DFT results

Task: estimate the DFT (PBE) result for the (010) surface plane of monoclinic Pb3Se2Te (P21/m) (4.4 Å thin film) (remark: doubtful: it includes the strain energy of another functional's geometry).
Answer: surface energy 0.23 J/m2

Q: What does DFT (PBEsol) give for Nb-site Zr in orthorhombic TaNbAsP (Imm2) (site fraction 1/9)?
A: The density of states within about 0.4 eV of the Fermi level is 0.252 states/eV per atom.

Task: estimate the r2SCAN meta-GGA result for Sb substituting for Sn (site 1 of 2) in a sheet of TaSn3Se8 (1 in 6).
Answer: work function 5.59 eV

Q: What does DFT (PBEsol) give for 2H-gallium monoarsenide?
A: The lattice constant a is 4.011 Å and the lattice constant c is 6.609 Å.
As measured, it has a = 3.989, c = 6.564 Å (powder).

Task: estimate the DFT (PBEsol) result for the (110) surface plane of rock salt sodium iodide (9.1 Å thin film).
Answer: ionization energy 5.71 eV
Experiment gives NaI (Fm-3m) an ionisation energy of 7.26 eV (photoelectric threshold).

Q: What does DFT (PBE) give for the (11-20) surface of ZrTiCS (R3m) (8.4 Å film)?
A: The density of states within about 0.2 eV of the Fermi level is 0.536 states/eV per atom.

Task: estimate the DFT (PBE) result for hexagonal EuAg5 (P6/mmm) (remark: doubtful).
Answer: density of states within about 0.4 eV of the Fermi level 0.950 states/eV per atom and spin polarisation near the Fermi level 56.66 %

Q: What does DFT (PBEsol) give for a neutral Pt-on-Nb antisite defect in A15 Nb3Pt (supercell size: 32 atoms)?
A: The mean outward shift of the defect site's first shell of neighbours is -0.005 Å and the largest shift of a host atom is 0.086 Å.

Task: estimate the DFT (PBEsol) result for the (0001) surface plane of hexagonal close-packed elemental magnesium (20.6 Å thin film).
Answer: work function 3.73 eV
In experiments on it, the work function is 3.84 eV (hcp, (0001) face).

Task: estimate the DFT (PBE) result for the (10-10) surface plane of elemental ruthenium (14.0 Å thin film).
Answer: density of states within about 0.2 eV of the Fermi level 1.283 states/eV per atom

Q: What does DFT (PBE) give for the (100) surface plane of orthorhombic PdNiSi2 (Pmn21) (5.1 Å thin film)?
A: The density of states within about 0.2 eV of the Fermi level is 0.385 states/eV per atom.

Task: estimate the DFT-LDA result for a 2D sheet of 3R-tungsten(IV) sulfide (thickness 1 layer).
Answer: cleavage energy 0.20 J/m2

Task: estimate the PET-OMat-S (machine-learned potential) result for Ti-site Sn in rhombohedral La2TiBiO6 (R3) (site fraction 1/4).
Answer: substitution energy 4.50 eV

Task: estimate the HSE06 hybrid DFT result for sphalerite-type cadmium(II) selenide.
Answer: computed widest gap near the Fermi level 1.562 eV and computed gap between filled and empty levels 1.562 eV
As measured, it has a band gap of 1.67 eV (zincblende).

Q: What does DFT (PBE) give for the (010) surface plane of monoclinic TiIrSi2 (P21/m) (6.0 Å thin film)?
A: The density of states within about 0.2 eV of the Fermi level is 0.682 states/eV per atom.

Q: What does DFT-LDA give for a 2D sheet of GeAsSe?
A: The electron affinity is 4.04 eV.

Q: What does DFT (PBEsol) give for the (100) surface of ZrCuSi2 (P4/nmm) (5.5 Å film)?
A: The work function is 4.28 eV.

Task: estimate the DFT (PBEsol) result for orthorhombic HfTiSi2 (Pmc21).
Answer: density of states within about 0.2 eV of the Fermi level 0.266 states/eV per atom

Task: estimate the PET-OMat-S (machine-learned potential) result for cubic HfRh3 (Pm-3m).
Answer: energy of formation -0.75 eV/atom

Task: estimate the HSE06 hybrid DFT result for the (010) surface of GeSc2SeTe3 (Imm2) (8.8 Å film).
Answer: electron affinity 3.73 eV

Q: What does SCAN give for orthorhombic titanium(III) orthophosphate (Cmcm) (remark: doubtful)?
A: The density of states within about 0.4 eV of the Fermi level is 0.206 states/eV per atom.

Q: What does r2SCAN meta-GGA give for the (10-10) surface plane of hexagonal zirconium(III) nitride (P63/mmc) (5.5 Å thin film) (remark: doubtful: it includes the strain energy of another functional's geometry)?
A: The surface energy is 1.62 J/m2.

Q: What does DFT (PBE) give for In-site Ag (next to 9 Ta) in hexagonal Ta6In5 (P63/mmc) (site fraction 1/20)?
A: The substitution energy is 0.91 eV.

Q: What does DFT (PBE) give for the (100) surface plane of tetragonal NaMnP (P4/nmm) (7.4 Å thin film)?
A: The density of states within about 0.2 eV of the Fermi level is 0.635 states/eV per atom, the spin polarisation near the Fermi level is -55.75 % and the largest spin moment on one atom is 2.548 μB.